DFT results

CsNaThTe3 (space group Cmcm) by r²SCAN -> ΔHf -1.39 eV per atom
orthorhombic Mn3BN (space group Cmcm, No. 63) by r²SCAN -> calculated energy gap 0.00 eV
Ca3SbN (space group Pm-3m) by r²SCAN with independent particles and HSE06's gap, where absorption reaches 1 per μm -> photon energy at which the absorption coefficient reaches 1 μm⁻¹ 1.12 eV
hexagonal BeThGe (space group P63/mmc, No. 194), wavelength: 633, thickness: 10 by r²SCAN+rVV10, for the best-conducting or the mean polarisation -> lowest plasmon energy for the electric field along the most conductive direction or averaged over directions 15.70 eV
tetragonal Ti4N5 (space group I4/m, No. 87) by r²SCAN -> phonon-limited resistivity at 300 K along the most conductive direction (r2SCAN) 63.52 μΩ·cm, maximum-to-minimum directional resistivity ratio from the r²SCAN functional 1.4, r2SCAN electron-phonon resistivity at 77 K in the Ziman approximation 11.05 μΩ·cm, temperature coefficient of the phonon-limited resistivity at 300 K in r2SCAN 0.404 % per K, τ_Drude (300 K, r2SCAN) 4.9 fs, intraband plasma energy at the r2SCAN level 3.56 eV
tetragonal Ca5Ge3 (space group I4/mcm, No. 140) by r²SCAN -> average volume per atom 27.4 Å³/atom [measured: volume 27.69 Å³/atom (diffraction)]
trigonal TaTi2KS6 (space group P-31m, No. 162) by r²SCAN+rVV10 -> energy width ΔE of the transparent range above the lowest plasmon resonance 0.00 eV, hyperbolic window width ΔE 0.65 eV, CIE 1976 a,b chroma 29, CIE L* 63, colour coordinate a* 1, b* value 29
tetragonal Al2CsOF5 (space group I41md, No. 109) by HSE -> calculated smallest direct gap 7.07 eV, density ρ 4.18 g/cm^3
tetragonal SnInNaTe4 (space group I-4, No. 82) by GGA-PBEsol -> density ρ 4.95 g/cm^3
tetragonal SnPt4RhP (space group P4/mmm, No. 123) by GGA-PBEsol -> net magnetic moment μ 0.00 μB/atom
tetragonal CoCaSi (space group P4/nmm, No. 129) by anisotropic Eliashberg theory in PBEsol -> Tc (aniso. Eliashberg) 0.1 K
orthorhombic LuB2C (space group Pbam, No. 55) by r²SCAN+rVV10 -> largest principal plasma frequency 5.00 eV, ratio of the largest to the intermediate principal plasma frequency 1.3
L12 AuPd3 (space group Pm-3m, No. 221) by r²SCAN (remark: the magnetic order is undecided) -> maximum local moment m_max 0.25 Bohr magnetons, saturation magnetization 0.14 T, magnitude of the spin polarization at the Fermi level 34 %, energy by which FM order is favored over the best competing order 3 meV per magnetic atom
orthorhombic BeHf2Si (space group Amm2, No. 38) by r²SCAN -> net magnetic moment μ 0.00 μB/atom
DyPd2Bi (space group Fm-3m), compare: mixture by PBEsol against the same mixture -> E(compound) − E(competing-phase mixture) in PBEsol 83 meV/atom
tetragonal LiBF4 (space group I-4, No. 82) by HSE -> calculated energy gap 10.52 eV
rhombohedral IrBiTe (space group R3, No. 146) by r²SCAN -> electron density-of-states effective mass 2.17 m0, electron effective mass along the lightest direction (r2SCAN) 0.65 m0, maximum eigenvalue of the r2SCAN electron effective mass tensor 0.89 m0, vertical energy gap from the conduction band edge to the next band up 0.22 eV, hole DOS mass 1.69 m0, lowest hole effective mass in any crystal direction 0.31 m0
trigonal AgYTe2 (space group P3m1, No. 156) by HSE -> ΔHf -1.12 eV per atom
orthorhombic Th2Ac2O6Te (space group Cmcm, No. 63) by r²SCAN -> net magnetic moment μ 0.00 μB/atom
cubic Pd2LuCa (space group Fm-3m, No. 225) by GGA-PBEsol -> average volume per atom 19.9 Å³/atom
Sn4As3I (space group R-3m) by r²SCAN+rVV10 -> net magnetic moment μ 0.00 μB/atom
tetragonal CsB(OH)4·2H2O (space group P-421c, No. 114) by r²SCAN -> density ρ 2.63 g/cm^3, energy relative to competing phases -12 meV/atom, cohesive energy 4.09 eV per atom [measured: CsB(OH)4(H2O)2 (α, I-4): density 2.51 g/cm³]
trigonal Cd2K2Si2O7 (space group P-31m, No. 162) by r²SCAN with independent particles and HSE06's gap, at 589 nm -> optical birefringence at λ = 589 nm (provided ħω is below the direct bandgap) 0.005, sub-direct-gap refractive index n(589 nm) 1.75
orthorhombic Ti3Dy2O9 (space group Pnma, No. 62) by r²SCAN -> static relative permittivity 66.3
tetragonal GaMg3Sr (space group P4/nmm, No. 129) by r²SCAN -> average volume per atom 25.6 Å³/atom
LaRuSi2 (space group P21/m) by r²SCAN -> net magnetic moment μ 0.00 μB/atom
rhombohedral RuRaCl6 (space group R-3m, No. 166) by r²SCAN+rVV10 -> maximum local moment m_max 1.29 Bohr magnetons, saturation magnetization 0.00 T, energy by which FM order is favored over the best competing order -16 meV per magnetic atom
hexagonal IrBa3N3 (space group P63/m, No. 176) by PBEsol, from the Fermi surface -> average plasma frequency 2.14 eV
cubic In2ScLiF6 (space group Fm-3m, No. 225) by an optimally tuned hybrid (PBE-based, with a spin-orbit correction) -> calculated direct–fundamental bandgap difference (optimally tuned hybrid functional) 0.00 eV
RaNbO3 (space group Pm-3m) by anisotropic Eliashberg theory in r²SCAN -> superconducting transition temperature from anisotropic Eliashberg theory with the r2SCAN functional 0.0 K
orthorhombic AlThH (space group Cmcm, No. 63), wavelength: 633, thickness: 10 by r²SCAN+rVV10, from the optical spectrum -> ωp,intra 2.95 eV
monoclinic SrP5 (space group P21/m, No. 11) by r²SCAN -> ΔHf -0.49 eV per atom